DFT results

Formula	Space group	Case	expt.	Functional	Mean atomic volume [Å^3/atom]
Ac2PbGe2	Cmmm	no spin	-	r2SCAN+rVV10	29.5
triclinic AuSe4S2Br2	P-1	-	-	rev-vdW-DF2	25.7
orthorhombic scandium indium sulfide ScIn2S4	Imma	-	-	DFT-r2SCAN	23.3
trigonal copper nickel sulfide CuNiS2	P3m1	-	-	r2SCAN+rVV10	15.2
orthorhombic scandium indium sulfide ScInS3	Fddd	-	-	DFT-r2SCAN	22.2
monoclinic ordered Mg0.4Cd0.2Zn0.4Te	C2	-	-	DFT-HSE06	32.1
trigonal hafnium titanium nitride Hf2Ti3N4	P-3m1	-	-	DFT-r2SCAN	11.5
half-Heusler TaRuSb	-	-	-	DFT-HSE06	19.2
monoclinic indium fluoride In2F3	C2/m	-	-	DFT-r2SCAN	18.0
Ta5Ga3B	P63/mcm	-	-	DFT-r2SCAN	15.3
rhombohedral strontium bismuth telluride SrBi2Te4	R-3m	-	-	DFT-PBEsol	34.6
pseudobrookite Ga2TiO5	-	-	-	DFT-r2SCAN	11.1
Sr3Ge2P4	P21/c	-	volume = 25.29 Å³/atom (diffraction)	r2SCAN+rVV10	25.2
monoclinic Ni-Zn-Al compound Ni6Zn5Al	P2/m	-	-	DFT-r2SCAN	11.6
trigonal calcium tantalum oxide Ca5Ta4O15	P-3c1	-	-	r2SCANh	12.5
TbPtIn	P-62m	-	-	DFT-r2SCAN	21.7